Computed values

When Ba2BiTaO6 (C2/m) (-1.5% biaxial strain in the (100) plane, other dimensions held) is calculated with HSE06@PBE (remark: doubtful: the step to a band edge, which was taken from another method's bands, may not hold here), the computed band gap is 3.52 eV. In the lab, Ba2BiTaO6 (R-3) shows a band gap of 3.2 eV (film, 40 nm, optical absorption).
We ran WC on orthorhombic MgCd3Te4 (No. 38) and found that its electron effective mass is 0.08 m₀.
We ran HSE06@PBE on monoclinic GaAl3N4 (No. 6) and found that its computed lowest direct band-gap energy E_dir is 4.710 eV. In the lab, Al0.75Ga0.25N (alloy, wurtzite, P63mc) shows a band gap of 5.25 eV (film, 300 K, deep-UV photoluminescence).
When hexagonal Ti2P4Te (No. 187) is calculated with DFT (r2SCAN), the density of states within about 0.2 eV of the Fermi energy is 0.452 states/eV per atom.